Computed values

| Formula | Symmetry | Case | Functional | Remark | Magnetic moment [μB per atom] | expt. |
|---|---|---|---|---|---|---|
| Cs3CuCoO4 | Cmcm | - | DFT (r2SCAN) | - | 0.3 | - |
| VPO₃ | R3m, No. 160 | - | AM05 | not the ground state | 0.0 | - |
| ReNbSSe₃ | P3m1, No. 156 | - | LDA (VWN) | - | 0.0 | - |
| ε-silver vanadium oxide | - | - | PBE+U | - | 0.0 | - |
| L10 PtCo | P4/mmm, No. 123 | - | DFT (r2SCAN) | - | 1.2 | net moment 1.2 μB/atom |
| RhCo | R-3m | - | DFT (PBE) | - | 1.2 | - |
| CoSr₂B₆O₁₂ | R-3, No. 148 | - | PBE+U | - | 0.1 | - |
| Ni₇Co₂Fe₂Mn | P-4m2, No. 115 | - | DFT-LDA | - | 1.3 | - |
| MnO2 | P42nm | +1% uniaxial strain along [110] | DFT (PBE) | - | 0.0 | - |
| La2TiMnO6 | Fm-3m | - | WC | - | 0.1 | - |
| vanadium disulfide (VS₂) | - | sheet | PW91 | doubtful | 0.1 | - |
| Gd4Zn5Ge6 | Cmc21 | - | PBE+U | - | 1.9 | - |